DFT results

* HfTiCl8 in P2: GW (G0W0 from PBE) calculated band gap 4.97 eV
* W2SeTe3 in P3m1, +2.4% axial strain in the [11-20] direction: LDA average volume per atom 23.1 Å³/atom
* Y2ScGaN4 in R-3m: GGA-PBE total (electronic + ionic) dielectric constant 64.7
* KNiP3O9 in R3, -1.5% (11-20) biaxial strain: GGA-PBE net spin moment 0.14 μB/atom
* ZrGeO4 in I-4m2: PET-OMAD-S (machine-learned potential) arithmetic mean of the Voigt and Reuss shear moduli 54.78 GPa, VRH Young's modulus 149.0 GPa, single-crystal elastic constant C11 299.6 GPa, single-crystal elastic constant C12 104.9 GPa, single-crystal elastic constant C13 135.1 GPa, single-crystal elastic constant C33 250.9 GPa
* SrPbZrTiO6 in Pmm2: MACE-MPA-0 (machine-learned potential) average volume per atom 14.0 Å³/atom
* beta-NaFeO2-type MgSiN2, +1% (010) biaxial strain: HSE06@PBE calculated band gap 5.40 eV [expt.: unstrained MgSiN2 (wurtzite-type superstructure, orthorhombic, Pna21): band gap 5.6 eV (powder, X-ray absorption and emission spectroscopy)]
* high quartz (SiO2): r²SCAN calculated minimum vertical band gap 6.484 eV [expt.: SiO2 (P42/mnm): optical gap 8.75 eV (single crystal, 290 K, optical absorption threshold)]